Simulation summary

With r2SCAN, we obtain for cubic ZrP a V/N of 19 Å³ per atom. As measured, ZrP (Fm-3m) has a volume of 18.30 Å³/atom (diffraction).

Calculations on AuCuSn2 (P-3m1, No. 164) (+1.6% biaxial strain in the (0001) plane) with PBE yield a V/N of 22 Å³ per atom.

With r2SCAN, we obtain for Au (Fm-3m, No. 225) a polycrystalline shear wave velocity of 1.021 km/s and a Debye temperature from elastic constants of 133.1 K. Measurements on it find a transverse speed of sound of 1200 m/s (293 K, hard drawn) and a Debye temperature of 162 K (fcc).

Calculations on InBAsP (Pmm2, No. 25) with PBEsol yield a volumetric mass density of 5.159 g cm⁻³, an average nearest-neighbor distance of 2.178 Å, a lattice parameter along the a axis of 3.460 Å, a b-axis lattice constant of 3.737 Å, a c of 5.763 Å and a B-site bond length averaged over the 4 nearest neighbours of 2.097 Å.